DFT results

Task: estimate the hybrid DFT (HSE06) result for triclinic Ti7Fe13O30 in P1, #1.
Answer: calculated E_gap 0.70 eV

Q: What does G0W0 with spin-orbit coupling give for ferroelectric NbLiO3?
A: The calculated E_gap is 5.46 eV.
In experiments on it, the band gap is 4.0 eV (trigonal).

Task: estimate the r²SCAN+U result for orthorhombic V4LiO10 in Pmn21, #31.
Answer: calculated E_gap 0.50 eV

Q: What does hybrid DFT (HSE06) give for orthorhombic YF3?
A: The calculated E_gap is 10.26 eV.

Task: estimate the hybrid DFT (HSE06) result for tetragonal Tl2TeBr4 in I4/mmm, #139.
Answer: calculated E_gap 2.17 eV

Q: What does hybrid DFT (HSE06) give for cubic AlSrBaSbO6 in F-43m, #216?
A: The calculated E_gap is 3.66 eV.

Q: What does DFT (r2SCAN) give for DyMnSi in Pnma (remark: 4f levels left out)?
A: The calculated E_gap is 0.00 eV.

Q: What does DFT (r2SCAN) give for orthorhombic Ti3Se4 in Cmmm, #65 (treated as non-magnetic)?
A: The calculated E_gap is 0.00 eV.
Measurements on Ti3Se4 (C2/m) find a band gap of 0 eV (metallic, no gap).

Task: estimate the r²SCAN+U result for normal spinel Ga2CoO4.
Answer: calculated E_gap 2.64 eV
Experimentally, it has an optical gap of 3.55 eV (single crystal, melt-grown bulk, ellipsometry).

Task: estimate the DFT (r2SCAN) result for orthorhombic GaRhY in Pnma, #62.
Answer: calculated E_gap 0.00 eV

Q: What does hybrid DFT (HSE06) give for orthorhombic Cd2MgS3 in Imm2, #44?
A: The calculated E_gap is 2.82 eV.

Task: estimate the r²SCAN+rVV10 result for monoclinic AlCdCuTe3 in Cm, #8.
Answer: calculated E_gap 0.99 eV

Q: What does hybrid DFT (HSE06) give for Mg4ZnO5 in I4/m?
A: The calculated E_gap is 5.21 eV.

Q: What does hybrid DFT (HSE06) give for triclinic Li3AlB2O6 in P-1, #2?
A: The calculated E_gap is 6.89 eV.

Task: estimate the DD-r²SCANH result for MgAl2O4 in Cmcm.
Answer: calculated E_gap 9.21 eV

Q: What does DFT (r2SCAN) give for W5Mn4Ru in P4/mmm?
A: The calculated E_gap is 0.00 eV.

Task: estimate the hybrid DFT (HSE06) result for ZnAu2(CN)4 in C2/c.
Answer: calculated E_gap 3.22 eV

Q: What does hybrid DFT (HSE06) give for monoclinic Sb4Te3Se3 in Cm, #8?
A: The calculated E_gap is 0.17 eV.
Measurements on Sb2Se1.5Te1.5 (alloy) find an optical gap of 0.09 eV (optical properties).

Task: estimate the hybrid DFT (HSE06) result for cubic RhScTe in F-43m, #216.
Answer: calculated E_gap 1.07 eV

Task: estimate the hybrid DFT (HSE06) result for orthorhombic Br3Cl in Amm2, #38.
Answer: calculated E_gap 2.59 eV

Task: estimate the r²SCAN0 result for trigonal Mg2BaP2 in P-3m1, #164.
Answer: calculated E_gap 2.63 eV

Q: What does hybrid DFT (HSE06) give for orthorhombic Si2Te in Pmmn, #59?
A: The calculated E_gap is 0.00 eV.

Q: What does DFT (r2SCAN) give for Al5O6(BO3) in Cmc21?
A: The calculated E_gap is 5.63 eV.

Task: estimate the DFT (r2SCAN) result for cubic Co3Ta3C in Fd-3m, #227.
Answer: calculated E_gap 0.00 eV